Simulation summary

rhombohedral CaAg2CdCl6 (R-3) / HSE06 / calculated band gap 4.14 eV
InAlP2S8 (P222) / HSE06 / calculated band gap 3.56 eV
tetragonal LaOs2Ge2 (I4/mmm) / r²SCAN+rVV10 / calculated band gap 0.00 eV
monoclinic PbCdOCl2 (P2_1/c) / HSE06 / calculated band gap 4.36 eV
orthorhombic LiAuSe (Cmcm) / HSE06 / calculated band gap 2.35 eV
monoclinic AgAuPb3Bi (C2) / r2SCAN / calculated band gap 0.00 eV
orthorhombic InOI (Pmmn) / HSE06 with spin-orbit coupling / calculated band gap 1.79 eV
monoclinic Tl4SiS4 (Cc) / HSE06 / calculated band gap 2.44 eV [experiment: Tl4SiS4 (phase not stated): band gap = 2.2 eV]
trigonal MgPd2Sn2 (P-3m1) / r2SCAN / calculated band gap 0.00 eV
monoclinic ZrGeTe3Se (P2_1/m) / HSE06 / calculated band gap 0.42 eV
La3PbO (Pm-3m) / PBEsol / calculated band gap 0.00 eV
monoclinic Pb3Sb2Te6 (C2/m) / HSE06 / calculated band gap 1.06 eV
tetragonal CsFeI4 (I-4) / HSE06 / calculated band gap 2.50 eV
trigonal MoNiP8 (P-31c) / r2SCAN / calculated band gap 0.00 eV
Ag6SbAsS6 (R3) / HSE06 / calculated band gap 1.79 eV
tetragonal RhAuZn2 (P4/mmm) / r2SCAN / calculated band gap 0.00 eV
Ba2ZnI2Cl4 (Fmm2) / HSE06 / calculated band gap 3.68 eV
hexagonal KInO2 (P6_3/mmc) / an optimally tuned hybrid with spin-orbit coupling / calculated band gap 4.48 eV
rhombohedral GeAs2Te4 (R-3m) / HSE06 / calculated band gap 0.48 eV
tetragonal Cd5Se4I2 (P-4m2) / HSE06 with spin-orbit coupling / calculated band gap 1.66 eV
tetragonal LiBe2BS4 (I-4) / GW (G0W0 from r²SCAN) / calculated band gap 4.37 eV
Pb2BrCl3 (P21/m) / r²SCAN+rVV10 / calculated band gap 3.97 eV
hexagonal BaSrAs2 (P-62m) / r²SCAN+rVV10 / calculated band gap 0.56 eV
rhombohedral HgZrF6 (R-3) / HSE06 / calculated band gap 5.80 eV
trigonal Hf3RuRh2 (P-3m1) / r2SCAN / calculated band gap 0.00 eV
tetragonal Pb2ThS4 (I-42d) / HSE06 with spin-orbit coupling / calculated band gap 1.72 eV
orthorhombic KGe7As8P3 (Pmc2_1) / r²SCAN+rVV10 / calculated band gap 1.52 eV
rhombohedral BaRe2O8 (R3) / r2SCAN / calculated band gap 4.84 eV
triclinic MgMo3SeS3 (P1) / HSE06 / calculated band gap 1.88 eV
orthorhombic LaNbO4 (Cmc2_1) / HSE06 / calculated band gap 4.42 eV [experiment: LaNbO4 (C2/c): optical gap = 4.35 eV (from a fit that allows for excitons, at an unstated temperature, by diffuse reflectance, on a powder)]
chalcopyrite CdSiAs2 (I-42d) / HSE06 / calculated band gap 1.51 eV [experiment: band gap = 1.55 eV (chalcopyrite, at Γ)]
monoclinic Cu2InCrS4 (Pm) / r2SCAN / calculated band gap 0.58 eV